Simulation summary

With PBE, we obtain for Li3Te4TaO12 (P1) (-1.5% biaxial strain in the (001) plane) a cell parameter a of 5.589 angstrom, a lattice parameter b of 6.475 angstrom, a lattice parameter c of 8.066 angstrom, a mass density of 5.225 g/cm^3, an average nearest-neighbor distance of 1.915 angstrom and a shortest bond length from Li to its first coordination sphere of 1.895 angstrom.
Calculations on Cd2SnMgSe4 (Pmm2, #25) with PBE yield a calculated minimum direct band gap of 1.391 eV.
With PBEsol, we obtain for TlGaTeSe (Amm2, #38) a formation energy per atom of -0.42 eV per atom.
With r2SCAN, we obtain for BaAl2 (P4/nmm, #129) an electronic DOS in a window of about ±0.2 eV centered on the Fermi energy of 0.250 states/eV per atom.
Calculations on HfSiO4 (P321, #150) with r2SCAN yield an average electron effective mass of 0.66 m₀.
With GW (G0W0 from PBEsol), we obtain for ZrSiO4 (F-43m, #216) (-1% (110) biaxial strain) a calculated electronic band gap of 7.16 eV. In experiments on unstrained ZrSiO4 (I41/amd), the band gap is 7.1 eV (estimate from synchrotron-excited luminescence spectra).
With PBE, we obtain for SmV2Fe10 (Immm) a volume of 13.0 Å³ per atom.
With PET-OMAD-S (machine-learned potential), we obtain for CuAu-ordered Ga2SbAs (P-4m2) a volume of 25.5 Å³ per atom.
With PBE+U, we obtain for Ba3CrMnO6 (R-3c, #167) a largest local spin magnetic moment μ_spin of 4.280 μ_B.
Calculations on Al4As3Sb (R3m, #160) (+2.4% (10-10) biaxial strain) with GFN1-xTB (tight binding) yield an energy relative to the unstrained structure of 8.017 meV atom⁻¹ and a ⟨σ∥⟩ (tension positive) of 2.346 GPa.
With PBEsol, we obtain for LiNO3 (R-3c) a cell parameter a of 4.688 angstrom, a lattice parameter c of 14.89 angstrom, a mass density of 2.424 g/cm^3, an average nearest-neighbor distance of 1.435 angstrom, a shortest bond length from O to its first coordination sphere of 1.260 angstrom and a maximum first-shell O–neighbour separation r_max of 1.260 angstrom. Measurements on it find a = 4.692, c = 15.215 Å (single crystal, single-crystal X-ray diffraction) and a density of 2.38 g/cm³ (298 K).
With GW (G0W0 from PBEsol), we obtain for Si a calculated electronic band gap of 1.06 eV. When it is measured, the band gap is 1.17 eV (indirect).